trigonal Ba-Sr-Cu-Zn compound BaSrCu₂Zn₂ (space group P3̄m1, no. 164) / WC / volume 24 Å³/atom
tetragonal Hf₂As₃S (space group P4mm, no. 99) / GGA-PBEsol / volume 18 Å³/atom
trigonal sodium palladium fluoride (Na₂PdF₆) (space group P3̄m1, no. 164), at 5 GPa / GGA-PBEsol / volume 11 Å³/atom
orthorhombic AlBP₂ (space group Pmn2₁, no. 31) / PET-OMat-S (machine-learned potential) / volume 16 Å³/atom
trigonal platinum cadmium boride (Pt₂CdB) (space group P3̄m1, no. 164) / GGA-PBEsol / volume 14 Å³/atom
rhombohedral PbSnAlNaO₆ (space group R3, no. 146) / SCAN / volume 12 Å³/atom
InAl3P2As2 (space group R3m), -1% biaxial strain in the (0001) plane / r2SCAN0 / volume 22 Å³/atom
YZn3Sb3 (space group P63/mmc) / r2SCAN+rVV10 / volume 26 Å³/atom
YbAgSb (space group F-43m) / GGA-PBEsol / volume 25 Å³/atom; vs experimental value: YbAgSb (Pnma): volume = 24.57 Å³/atom (diffraction)
trigonal Ca₂PH (space group P3̄m1, no. 164) / PET-MAD-S 1.6 (machine-learned potential) / volume 24 Å³/atom
AgNb3O8 (space group C2/c) / r²SCAN / volume 13 Å³/atom; vs experimental value: AgNb3O8 (Ibam): volume = 11.16 Å³/atom (diffraction)
tetragonal Ti-Au-In-Pb compound Ti₆Au₄InPb (space group I4/mmm, no. 139) / MACE-MPA-0 (machine-learned potential) / volume 18 Å³/atom